formula & symmetry & system & expt. & method & remark & result \\
\hline
Ti3MoC2N2 & Cmmm & - & - & r²SCAN-L & - & DOS near EF (about ±0.2 eV) 0.360 states/eV per atom \\
In4GaP5 & R3m & - & - & HSE06 & doubtful: it includes the strain energy of another functional's geometry & formation enthalpy -0.35 eV/atom \\
ordered Cs0.5Li0.5I & P4/nmm, #129 & - & - & PBEsol & without LO-TO splitting & maximum zone-center phonon frequency (no LO-TO splitting) 328 cm^-1 \\
KGdTe2 & R-3m, #166 & uniaxial strain ε = -0.8% along [0001] & - & HSE06 & - & calculated band gap Eg 1.76 eV \\
SrCa2F6 & P-31m, #162 & - & - & PBEsol & - & single-crystal elastic constant C33 49.29 GPa; single-crystal elastic constant C44 34.56 GPa; νH 0.317; polycrystalline longitudinal elastic wave velocity vl 5.245 km/s; transverse sound velocity vt of the polycrystalline aggregate 2.713 km/s; θD^el 353.9 K \\
LaSeF & P4/nmm, #129 & same cell size and shape as YSeF & - & r2SCAN & without LO-TO splitting & maximum zone-center phonon frequency (no LO-TO splitting) 364 cm^-1 \\
BaCaBiF & P4/nmm & - & - & r2SCAN & - & electron effective mass 0.70 m_0 \\
Pb4Se2STe & Cm, #8 & - & - & PBEsol & - & mean atomic volume 28.9 A^3/atom \\
TlAsF6 & R-3, #148 & (11-20) plane strained biaxially by +3% & - & HSE06 & - & calculated band gap Eg 6.33 eV \\
TaCoSi & F-43m, #216 & - & - & LDA & - & directionally averaged hole effective mass (harmonic mean) 0.654 m_0 \\
LaPtSb & P63mc & - & - & HSE06 & - & formation enthalpy -1.42 eV/atom \\
Yb3LuCo8 & P-4m2, #115 & - & - & HISS & - & calculated band gap Eg 0.00 eV \\
Y6InBiO2 & Fm-3m & +1% uniaxial strain along [110] & - & HSE06 & - & DOS near EF (about ±0.2 eV) 0.803 states/eV per atom; strain energy 0.483 meV atom⁻¹; uniaxial tensile stress (negative in compression) 0.632 GPa \\
MgZr3 & P63/mmc, #194 & - & - & r²SCAN+SOC & - & formation enthalpy 0.05 eV/atom \\
rock-salt SrO & Fm-3m & +1% uniaxial strain along [110] & SrO (Fm-3m): smallest direct gap = 5.79 eV (at X, at an unstated temperature, by optical measurements, on a single crystal) & DD-PBE0 & - & calculated smallest valence-to-conduction band gap at the same k-point 5.655 eV \\
Hf2CSn & R3m, #160 & - & - & PBEsol & - & formation enthalpy -0.83 eV/atom \\
InGa2Al2As5 & I-4m2, #119 & - & - & r2SCAN & - & mean atomic volume 23.9 A^3/atom \\
Ca2LuS3 & P-3m1, #164 & - & - & PBEsol+SOC & - & DOS near EF (about ±0.2 eV) 0.206 states/eV per atom \\
AgScS2 & P3m1, #156 & - & - & LDA & - & mean atomic volume 19.4 A^3/atom \\
Mg2ZnO3 & I4/mmm & -2.4% uniaxial strain along [110] & - & rigid-ion Morse (force field) & - & mean atomic volume 9.3 A^3/atom \\
AgCu2SbTe4 & I-42m, #121 & (110) plane strained biaxially by +0.75% & - & r2SCAN & without LO-TO splitting & maximum zone-center phonon frequency (no LO-TO splitting) 169 cm^-1 \\
RbKAuAs & Ama2, #40 & - & - & MACE-MPA-0 (machine-learned potential) & - & VRH shear modulus G 7.70 GPa; Young's modulus (Voigt–Reuss–Hill average) 20.51 GPa; relative total energy (P21/m phase taken as zero) 2.16 meV atom⁻¹; νH 0.332; polycrystalline longitudinal elastic wave velocity vl 2.456 km/s; transverse sound velocity vt of the polycrystalline aggregate 1.231 km/s \\
Mg2Hg2SSe3 & P3m1, #156 & - & - & PBE0 & - & calculated band gap Eg 1.69 eV \\
Li3SeF & Pm-3m, #221 & - & - & HSE06 & - & formation enthalpy -2.01 eV/atom \\